* MgYAuCu, film, in (110) orientation,, about 7 Å thick: HSE06 computed bandgap 0.00 eV
* Ni4CuAl5 [P4/mmm], (101) surface, 8.5 Å film: r²SCAN ⟨d<sub>NN</sub>⟩ 2.432 Å, z<sub>max</sub> − z<sub>min</sub> of the slab's atomic positions 8.002 Å, shortest interatomic distance d<sub>min</sub> 2.356 Å
* Hf<sub>2</sub>Zn<sub>3</sub>In [Fmmm, orthorhombic], neutral hafnium monovacancy (next to 2 Hf, 4 In and 8 Zn), 36-atom cell, from the pure elements: r²SCAN defect formation enthalpy ΔH<sub>f</sub> 1.86 eV
* Zr5Mo [P4/mmm], (101) surface, 12.7 Å film: HSE06 (remark: doubtful: the cells may differ in a second way, such as a distortion that only some of them made, so their differences needn't come from the stated change) electronic DOS in a window of about ±0.2 eV centered on the Fermi energy 0.862 states/eV per atom
* (010)-oriented Fe<sub>2</sub>Pd<sub>6</sub>Au surface [Fmmm, orthorhombic], 11.4 Å film: r²SCAN ⟨d<sub>NN</sub>⟩ 2.654 Å, z<sub>max</sub> − z<sub>min</sub> of the slab's atomic positions 9.467 Å, shortest interatomic distance d<sub>min</sub> 2.607 Å
* Pb<sub>4</sub>CdSTe<sub>4</sub> [R-3m, rhombohedral]: HSE12 m<sub>e</sub>* 0.18 m_e
* ordered In<sub>0.875</sub>Al<sub>0.125</sub>As<sub>0.625</sub>Sb<sub>0.375</sub> [Pm, monoclinic], neutral indium-on-arsenic antisite defect (site 3 of 5), 32-atom cell, from the pure elements: PBEsol defect formation enthalpy ΔH<sub>f</sub> 1.74 eV
* TaNb<sub>2</sub>WC<sub>3</sub> [R3m, rhombohedral], neutral tungsten-on-tantalum antisite defect, 28-atom cell, from the pure elements: AM05 (remark: doubtful: it includes the strain energy of another functional's geometry) defect formation enthalpy ΔH<sub>f</sub> 0.77 eV
* B<sub>5</sub>As<sub>3</sub>Sb<sub>2</sub> [C2, monoclinic]: r²SCAN hole effective mass m<sub>h</sub>* harmonically averaged over directions 0.216 m_e
* (100)-oriented Zn<sub>2</sub>SiO<sub>4</sub> surface [I-42m, tetragonal], 7.1 Å film: HSE06 electron affinity χ 4.56 eV
* Sc5Co4Sn [P4/mmm], (110) surface, 4.3 Å film: PBEsol electron work function 3.34 eV
* (110)-oriented chalcopyrite AgInSe<sub>2</sub> surface, 6.4 Å film: LDA VBM depth below vacuum 5.81 eV
* Au3TaSe4 [P-43m], neutral Se-on-Au antisite, 32-atom cell: HSE06 total magnetization of the cell 1 μ_B, highest spin moment of any atom 0.353 μ_B
* ZnP<sub>2</sub> [Pna2<sub>1</sub>, orthorhombic]: r²SCAN (remark: doubtful) hole effective mass m<sub>h</sub>* harmonically averaged over directions 0.411 m_e [measured: ZnP2 (P21/c): hole mass 4.27 m_e (along a, exciton reflectivity and transmission spectra)]
* Pb<sub>7</sub>S<sub>3</sub>Se<sub>4</sub> [C2/m, monoclinic]: PET-OMAD-S (machine-learned potential) (remark: without LO-TO splitting) highest-frequency Γ mode without LO–TO splitting 195 1/cm
* (100)-oriented Ag<sub>2</sub>GeSSe<sub>2</sub> surface [Cmc2<sub>1</sub>, orthorhombic], 6.1 Å film: vdW-DF3-opt2 VBM depth below vacuum 5.65 eV
* CuGaOS [P21/c], (001) surface, 14.7 Å film: r²SCAN+SOC electron affinity χ 4.07 eV
* Sc5Ru4Rh [P4/mmm]: PBEsol (remark: without LO-TO splitting) highest-frequency Γ mode without LO–TO splitting 307 1/cm
* Cs2GeBr6 [Fm-3m], (111) surface, 12.3 Å film: GW (G₀W₀@r²SCAN) computed bandgap 4.18 eV
* (100)-oriented K<sub>2</sub>S<sub>3</sub> surface [Cmc2<sub>1</sub>, orthorhombic], 10.8 Å film: HSE06 surface energy per unit area 0.23 J/m^2
* VSn2PtS7Te [Cm]: HSE06 highest spin moment of any atom 1.836 μ_B
* TlSe-type In<sub>0.5</sub>Ga<sub>0.5</sub>Se [I4/mcm, tetragonal], neutral gallium monovacancy, 32-atom cell, from the pure elements: r²SCAN defect formation enthalpy ΔH<sub>f</sub> 3.33 eV
* Zr<sub>3</sub>PdAl<sub>3</sub>Ge<sub>2</sub> [P31m, trigonal], silicon at the germanium position, 1 in 6: PET-OMAD-S (machine-learned potential) ΔE<sub>sub</sub> -0.26 eV
* (110)-oriented ScIrCoIn surface [F-43m, cubic], 6.7 Å film: r²SCAN+rVV10 electronic DOS in a window of about ±0.2 eV centered on the Fermi energy 0.713 states/eV per atom